ordered Ge2.5Si0.5N4 (R-3m) (uniaxially strained by -1.2% along [1-100]) was studied in HSE06@PBE, where its calculated direct gap E_g,dir equals 3.328 eV.
t-zirconia ([110] axis strained by +3%, remaining dimensions unchanged) was studied in PBE0@PBE, where its calculated direct gap E_g,dir equals 6.623 eV. Measurements on ZrO2 (tetragonal, P42/nmc) find a smallest direct gap of 5.87 eV (film, nanostructure, 5 nm layers in Al2O3 nanolaminate, Al2O3 absorption subtracted, optical transmission and reflection).
Within SCAN, Mg2AsI (R3m) (uniaxially strained by +1.5% along [11-20]) is found to have a calculated direct gap E_g,dir of 1.132 eV.
Within DFT (r2SCAN), beta-tin nitride (P63/m) is found to have a calculated direct gap E_g,dir of 0.546 eV. Experimentally, Sn3N4 (γ, spinel, Fd-3m) has a band gap of 1.55 eV.
Within GW (G0W0 from PBE), Ca2TiSiO6 (P4/mmm) (uniaxially strained by +1% along [110]) is found to have a calculated direct gap E_g,dir of 4.255 eV.
ordered Na0.75Rb0.25F (Cmmm) was studied in HSE06@PBE, where its calculated direct gap E_g,dir equals 7.510 eV.
MgO2 (magnesium peroxide) (R-3m) was studied in DFT-PBEsol, where its calculated direct gap E_g,dir equals 2.279 eV. Experimentally, MgO2 (Pa-3) has an optical gap of 4.41 eV (nanostructure, UV-Vis absorption).
Within HSE06@PBE, RbH2PO4 (rubidium dihydrogen phosphate) (I-42d) is found to have a calculated direct gap E_g,dir of 7.087 eV.
Within GLLB-SC, HfSiO4 (P2) is found to have a calculated direct gap E_g,dir of 8.343 eV.
GaSBr (Pmmn) ([010] axis strained by -3.6%, remaining dimensions unchanged) was studied in DFT (r2SCAN), where its calculated direct gap E_g,dir equals 1.565 eV.
Within DFT (LDA), ZrSnO4 (Cmmm) is found to have a calculated direct gap E_g,dir of 2.224 eV.
Within HSE06@PBE, InGa2N3 (P63mc) (-1% (0001) biaxial strain) is found to have a calculated direct gap E_g,dir of 1.496 eV.
Within DFT-PBE, B2NP (R3m) is found to have a calculated direct gap E_g,dir of 1.350 eV.
Ge6SSe2Te3 (C2/m) was studied in DFT-PBE, where its calculated direct gap E_g,dir equals 0.250 eV.
Within PBE0, rock-salt LiCl (Fm-3m) (-1% biaxial strain in the (110) plane) is found to have a calculated direct gap E_g,dir of 8.745 eV. As measured, unstrained LiCl (rock salt, Fm-3m) has a band gap of 9.4 eV (mostly low-temperature values).
Na2YAuCl6 (Fm-3m) (external pressure of 2 GPa) was studied in hybrid DFT (HSE06), where its calculated direct gap E_g,dir equals 3.674 eV.
quartz-type germanium dioxide was studied in PBE+D3(BJ), where its calculated direct gap E_g,dir equals 3.378 eV. Measurements on it find a band gap of 6.6 eV (hexagonal, quartz type).
A 2D sheet of Sn3SSe5 was studied in DFT-PBE, where its calculated direct gap E_g,dir equals 1.204 eV.
Within HSE06@PBE, cristobalite-type boron arsenate (+3% biaxial strain in (001), no Poisson relaxation) is found to have a calculated direct gap E_g,dir of 6.676 eV.
Within HSE06@PBE, PbBiO2Cl (Cmcm) (-3% biaxial strain in the (100) plane) is found to have a calculated direct gap E_g,dir of 2.819 eV. When PbBiO2Cl (Cmcm) is measured, the optical gap is 2.45 eV (at an unstated temperature, by diffuse reflectance, on a powder).
Within GW (G0W0 from PBE), Al4As3Sb (R3m) (at 8 GPa) is found to have a calculated direct gap E_g,dir of 1.938 eV.
WO3 (P4/nmm) (-1.5% biaxial strain in the (100) plane) was studied in PBE0@PBE, where its calculated direct gap E_g,dir equals 2.823 eV. Measurements on unstrained WO3 (P21/c) find a smallest direct gap of 3.5 eV (direct optical gap, photoelectrochemical).
Within HSE06@PBE, CsGaS2-mC16 (-1.2% (001) biaxial strain) is found to have a calculated direct gap E_g,dir of 4.086 eV.
BaMg2F6 (P-3m1) was studied in DFT-PBEsol, where its calculated direct gap E_g,dir equals 5.818 eV.
Na3PS4 (I-43m) was studied in GW (G0W0 from PBE), where its calculated direct gap E_g,dir equals 3.950 eV. In experiments on Na3PS4 (P-421c), the band gap is 4.05 eV (powder, UV-vis diffuse reflectance).
InPS4 (I-4) (-2% biaxial strain in the (001) plane) was studied in PBE0@PBE, where its calculated direct gap E_g,dir equals 4.255 eV. In experiments on unstrained InPS4 (I-4), the band gap is 3.44 eV.
Within DFT (r2SCAN), YPO4 (yttrium phosphate) (I41/amd) (same cell size and shape as YAsO4) is found to have a calculated direct gap E_g,dir of 5.775 eV. As measured, unstrained YPO4 (I41/amd) has an optical gap of 8.55 eV (powder, 7 K, exciton peak in VUV luminescence excitation spectrum).
Within hybrid DFT (HSE06), InGaS2 (P-6m2) (at 1 GPa) is found to have a calculated direct gap E_g,dir of 1.960 eV.
Within PBE0, ordered Sc0.5In0.5N (R-3m) (+1.5% (0001) biaxial strain) is found to have a calculated direct gap E_g,dir of 4.151 eV.
ordered Sn0.5Ge0.5S0.25Te0.75 (Cm) (-1% (010) biaxial strain) was studied in DFT (LDA), where its calculated direct gap E_g,dir equals 0.455 eV.
Na2CuP (Cmcm) (uniaxially strained by +2.4% along [100]) was studied in GLLB-SC, where its calculated direct gap E_g,dir equals 2.105 eV.
wurtzite AlP (P63mc) was studied in HSE06@PBE, where its calculated direct gap E_g,dir equals 3.224 eV. In the lab, AlP (F-43m) shows a smallest direct gap of 3.6 eV (298 K, at zone centre).